| Formula | Space group | Functional | V/N [Å³/atom] | experimental value |
|---|---|---|---|---|
| monoclinic RbCr(C₂O₄)₂·2H₂O | C2/m | r2SCAN+U | 12.2 | volume = 12.22 Å³/atom (293 K, diffraction) |
| V7B6S6 | R-3 | GGA-PBE | 11.8 | - |
| triclinic lithium pentaferrite | P1 | r²SCAN | 13.2 | LiFe5O8 (P4332): volume = 10.28 Å³/atom (diffraction) |
| hexagonal nickelous oxide | P6₃/mmc | r²SCAN | 9.1 | NiO (Fm-3m): volume = 9.08 Å³/atom (diffraction) |
| orthorhombic TlSbO₂ | Imma | HSE06+D3 | 19.3 | - |
| trigonal vanadium rhenium chloride (VReCl₆) | P-31c | r2SCAN+U+rVV10 | 22.8 | - |
| orthorhombic cesium praseodymium zinc telluride (CsPrZnTe₃) | Cmcm | r²SCAN | 39.0 | volume = 37.15 Å³/atom (153 K, diffraction) |
| cubic ordered Sr₀.₅Ca₀.₅O₃ | Pm-3 | GGA-PBE | 12.7 | - |
| monoclinic RbOH·3H₂O | Cm | r²SCAN | 9.9 | - |
| LuHfS2 | P63/mmc | GGA-PBE | 18.5 | - |
| orthorhombic CrSiS₃ | Cmce | GGA-PBE | 22.1 | - |
| NbWSi | Pnma | GGA-PBE | 15.7 | - |
| hexagonal praseodymium platinum boride (PrPt₂B) | P6₂22 | GGA-PBE | 17.6 | - |
| hexagonal Rh-Sn compound RhSn | P6₃/mmc | r²SCAN | 19.0 | RhSn (P213): volume = 16.90 Å³/atom (diffraction) |
| hexagonal zirconium tin sulfide (Zr₅Sn₃S) | P6₃/mcm | r²SCAN | 21.1 | - |
| monoclinic titanium oxide (Ti₈O₁₁) | Cm | r2SCAN+U | 11.0 | - |
| trigonal strontium bromoiodide | P3m1 | r2SCAN+rVV10 | 40.7 | - |
| monoclinic Na₂Ag(CN)₃ | Cm | r²SCAN | 16.9 | - |
| BaLu2ZnO5 | Imm2 | r2SCANh | 13.4 | - |
| rhombohedral barium tantalum oxide (Ba₃Ta₂O₈) | R-3m | r²SCAN | 17.5 | - |
| cubic sodium strontium manganese hydride (NaSr₂MnH₆) | Fm-3m | r²SCAN | 11.3 | - |
| tetragonal thorium vanadium oxide (ThVO₄) | I4₁/amd | r²SCAN | 14.6 | - |
| CsSi2BO6 | Cc | r²SCAN | 16.0 | CsSi2BO6 (I41/acd): volume = 13.66 Å³/atom (diffraction) |
| tetragonal thallium scandium fluoride (TlScF₄) | I4/mcm | r²SCAN | 16.7 | - |